Formula; Symmetry; System; measured; Method; Computed energy gap [eV]
Be4CdS3Se2; R3m; -; -; r2SCAN; 2.5
2H-WSSe; -; two-dimensional (2D) nanosheet, 2 monolayers; WSSe (P3m1): optical gap = 1.89 eV (film, 1 layer, 4 K, reflectance contrast and photoluminescence); HSE06@PBE; 1.5